{"compound": "Li₂CdSiS₃Te", "space_group": "Cm", "method": "r2SCAN meta-GGA", "volume [Å³/atom]": 22.7}
{"compound": "YAuOSe", "space_group": "Cmme", "method": "r2SCAN meta-GGA", "volume [Å³/atom]": 18.8}
{"compound": "Ca₂AuGa₃", "space_group": "Cm", "system": "-2.4% uniaxial strain along [001]", "method": "r2SCAN meta-GGA", "volume [Å³/atom]": 20.8}
{"compound": "MoVS2Se2", "space_group": "P3m1", "method": "HSE06+D3(BJ)", "volume [Å³/atom]": 17.6}
{"compound": "HfAu4Al", "space_group": "Cmmm", "method": "PET-MAD-S 1.6 (machine-learned potential)", "volume [Å³/atom]": 17.5}
{"compound": "K2Li2TiSe4", "space_group": "C2/m", "method": "r²SCAN+D3(BJ)-ATM", "volume [Å³/atom]": 22.7}
{"compound": "NaAg₄Cl₅", "space_group": "I4/mmm", "system": "+0.75% uniaxial strain along [001]", "method": "DFT (PBEsol)", "volume [Å³/atom]": 20.5}
{"compound": "KTiO₃", "space_group": "C2/m", "method": "vdW-DF-cx", "volume [Å³/atom]": 12.3}
{"compound": "TaPt₂S₂Se₄", "space_group": "P3m1", "method": "vdW-DF3-opt1", "volume [Å³/atom]": 20.8}
{"compound": "MgS₂", "space_group": "Pa3̄", "system": "-1% biaxial strain in the (001) plane", "method": "DFT (PBEsol)", "volume [Å³/atom]": 18.3}
{"compound": "Pd₂Au", "space_group": "C2/c", "method": "BLYP", "volume [Å³/atom]": 17.5}
{"compound": "Sc₂GaAlN₄", "space_group": "P4/mmm", "system": "at 7.5 GPa", "method": "PET-MAD-S 1.6 (machine-learned potential)", "volume [Å³/atom]": 9.9}
{"compound": "CdGa2Se4", "space_group": "P-42m", "method": "PET-OMAD-S+D3(BJ) (machine-learned potential)", "volume [Å³/atom]": 24.2, "measured": "CdGa2Se4 (I-4): volume = 25.28 Å³/atom (diffraction)"}
{"compound": "Li₄Co", "space_group": "I4/m", "method": "HSE06 hybrid DFT", "volume [Å³/atom]": 16.3}
{"compound": "AuLaO₂", "space_group": "P6₃/mmc", "method": "DFT (PBEsol)", "volume [Å³/atom]": 15.4}
{"compound": "RbNa₂TaSe₄", "space_group": "I4̄2m", "system": "at 2 GPa", "method": "r2SCAN meta-GGA", "volume [Å³/atom]": 29.2}